{"compound": "rhombohedral aluminum oxide", "space_group": "R3m", "method": "GW (G₀W₀@PBE)", "computed bandgap [eV]": 6.59, "measured": "Al2O3 (R-3c): band gap = 9.0 eV"}
{"compound": "monoclinic SnSi₂O₆", "space_group": "C2", "system": "+1.5% uniaxial strain along [100]", "method": "DFT (PBEsol)", "remark": "without LO-TO splitting", "maximum zone-center phonon frequency (no LO-TO splitting) [cm-1]": 1051}
{"compound": "orthorhombic LuYIn₄Ga₂", "space_group": "Pmm2", "system": "+3% biaxial strain in the (001) plane", "method": "SevenNet-0 (machine-learned potential)", "V/N [Å³ per atom]": 23.4}
{"compound": "trigonal ordered Sn₁.₅Ge₀.₅C", "space_group": "P3m1", "system": "-2.4% biaxial strain in the (0001) plane", "method": "revPBE+D3(BJ)", "remark": "doubtful", "electronic density of states near the Fermi level (within about 0.4 eV) [states/eV per atom]": 0.205, "strain energy Es [meV atom⁻¹]": 12.35}
{"compound": "1T-hafnium diselenide", "system": "+0.5% biaxial strain in the (0001) plane", "method": "PET-OMat-S+D3(BJ) (machine-learned potential)", "V/N [Å³ per atom]": 24.5}
{"compound": "orthorhombic Zr₄CN₃", "space_group": "Cmmm", "system": "+1.5% biaxial strain in the (001) plane, other dimensions held", "method": "DFT (PBE)", "⟨dNN⟩ [angstrom]": 2.325, "shortest N–neighbor distance in the first coordination shell [angstrom]": 2.331, "distance from nitrogen to the furthest atom in its first coordination sphere [angstrom]": 2.373}
{"compound": "In2GaAlO6", "space_group": "Cm", "system": "-3.6% biaxial strain in the (100) plane, other dimensions held", "method": "HSE06@PBE", "computed minimum direct band gap [eV]": 3.733}
{"compound": "AgCuIn2", "space_group": "P4mm", "method": "DFT (LDA)", "V/N [Å³ per atom]": 18.6}
{"compound": "rhombohedral Mg₂GeZnO₄", "space_group": "R3m", "method": "DFT (PBE)", "E_f [eV per atom]": -1.77}
{"compound": "orthorhombic TiPtSi₂", "space_group": "Pmn2₁", "system": "-1% biaxial strain in the (100) plane", "method": "DFT (PBE)", "V/N [Å³ per atom]": 14.5}
{"compound": "rhombohedral ordered Mg₀.₆₂₅Zn₀.₃₇₅O", "space_group": "R3m", "method": "rigid-ion Morse (force field)", "V/N [Å³ per atom]": 9.3}
{"compound": "orthorhombic ordered Zr₀.₅Ti₀.₅O₂", "space_group": "Cmmm", "system": "-0.75% uniaxial strain along [001]", "method": "rigid-ion Morse (force field)", "V/N [Å³ per atom]": 11.6}
{"compound": "trigonal SnPtS₄", "space_group": "P3m1", "method": "DFT (r2SCAN)", "harmonic average of the effective mass of holes over crystal directions [m0]": 1.056}
{"compound": "monoclinic ZrSSe", "space_group": "P2₁/m", "system": "on the lattice of SnSSe", "method": "PBE+D3(BJ)", "⟨dNN⟩ [angstrom]": 2.605, "average nearest-neighbor distance at the 6-coordinate Zr site [angstrom]": 2.637}
{"compound": "rhombohedral SiC₄", "space_group": "R3m", "system": "+2% biaxial strain in the (0001) plane, other dimensions held", "method": "DFT (r2SCAN)", "computed minimum direct band gap [eV]": 3.262}
{"compound": "GaP", "space_group": "R-3m", "system": "at 4 GPa", "method": "DFT (PBEsol)", "harmonic average of the effective mass of holes over crystal directions [m0]": 0.227, "measured": "GaP (cubic, F-43m) at ambient pressure: hole mass = 0.6 m_e"}
{"compound": "hexagonal SnVS₄", "space_group": "P6̄m2", "method": "DFT (LDA)", "electronic density of states near the Fermi level (within about 0.2 eV) [states/eV per atom]": 0.630, "maximum atom-resolved spin moment [Bohr magnetons]": 0.001}
{"compound": "rhombohedral ordered Hg₀.₅Cd₀.₅S₀.₅Te₀.₅", "space_group": "R3m", "system": "on the lattice of HgZnSTe", "method": "DFT (r2SCAN)", "⟨dNN⟩ [angstrom]": 2.544, "average nearest-neighbor distance at the 4-coordinate Cd site [angstrom]": 2.573}
{"compound": "NiGa2O4", "space_group": "Imma", "method": "DFT (r2SCAN)", "maximum atom-resolved spin moment [Bohr magnetons]": 1.660}
{"compound": "tetragonal CaPbTi₂O₆", "space_group": "I4mm", "method": "DFT (PBE)", "harmonic average of the effective mass of holes over crystal directions [m0]": 0.809}
{"compound": "monoclinic Ag₂PdSn", "space_group": "Pm", "system": "-1% uniaxial strain along [001]", "method": "DFT (PBEsol)", "electronic density of states near the Fermi level (within about 0.2 eV) [states/eV per atom]": 0.355, "strain energy Es [meV atom⁻¹]": 0.483, "longitudinal stress in uniaxial tension (+) or compression (−) [GPa]": -0.960}
{"compound": "orthorhombic BeVMn", "space_group": "Ama2", "method": "AM05", "electronic density of states near the Fermi level (within about 0.4 eV) [states/eV per atom]": 0.831}
{"compound": "tetragonal Pb₃TiO₅", "space_group": "I4/mcm", "method": "DFT (PBEsol)", "V/N [Å³ per atom]": 15.3}
{"compound": "hexagonal AlB₃P₄", "space_group": "P6̄m2", "method": "PBE+D3(BJ)", "density ρ [g/cc]": 2.145, "⟨dNN⟩ [angstrom]": 1.983, "a [angstrom]": 3.434, "average nearest-neighbor distance at the 3-coordinate P site [angstrom]": 1.983}